Computed values

Compound  Symmetry  System  Method  Atomic volume [Å3/atom]  measured
TeMoO6  P4/mbm, #127  -  CHGNet 0.3.0 (machine-learned potential)  13.7  -
Ti2HfCN2  P-3m1  -  PBE  10.6  -
FeB2  Pnma  +1% biaxial strain in the (010) plane  PET-OMat-S+D3(BJ) (machine-learned potential)  7.2  unstrained FeB2 (P6/mmm): volume = 8.12 Å³/atom (diffraction)
spinel tin nitride  Fd-3m, #227  external pressure of 9 GPa  PBEsol  12.5  -
GaB6P7  R3m, #160  -  MACE-MPA-0 (machine-learned potential)  12.6  -
In5Ga2PAs6  R3m, #160  -  PBEsol  26.2  -
HfCo6Ge4Si2  P-6m2  -1% biaxial strain in the (11-20) plane  PBEsol  12.2  -
In2SbBi  P4mm  -  LDA  28.3  -
ordered Cd0.25Zn0.75S  Pm, #6  -  revPBE+D3  20.9  -
NbRuO4  Cmmm  -  PBE  11.5  -
BaAlSi  P-6m2, #187  ε_biax = -1.5% in the (0001) plane  PBEsol  26.3  -
Mg2GeO2Se2  Cm, #8  -3% uniaxial deformation along [010]  PET-OMAD-S (machine-learned potential)  19.5  -
double perovskite Ba2LaIrO6  R-3, #148  -  PET-OMat-S (machine-learned potential)  16.2  -
Ti3Zn  Pmm2  +0.75% biaxial strain in the (001) plane  WC  16.1  -
γ-silicon nitride  Fd-3m, #227  -  non-SCC DFTB (tight binding)  9.3  Si3N4 (P63/m): volume = 10.39 Å³/atom (200 K, diffraction)
CuSiSb2  P4/mmm, #123  -  PBE  20.9  -
B31 manganese phosphide  -  +1.5% uniaxial deformation along [010]  PBE  12.0  unstrained MnP (Pnma): volume = 12.34 Å³/atom (diffraction)
CsCl-type PdIn  -  -  r2SCAN  17.5  -
cubic double perovskite BYNO  -  -  PBE  15.4  volume = 14.99 Å³/atom (diffraction)
Ti2NbCN2  P3m1, #156  -  MS2  10.1  -
In2GaP3  Imm2, #44  -  optB88-vdW  24.7  -
cristobalite-type boron arsenate  I-4, #82  ε_biax = +1% in the (110) plane  PET-MAD-S 1.6+D3(BJ) (machine-learned potential)  11.4  unstrained BAsO4 (I-4): volume = 11.26 Å³/atom (diffraction)
Ru2RhNiAl4  R-3m, #166  -  LDA  12.5  -
Al3BSb4  R3m  -  SevenNet-l3i5 (machine-learned potential)  27.3  -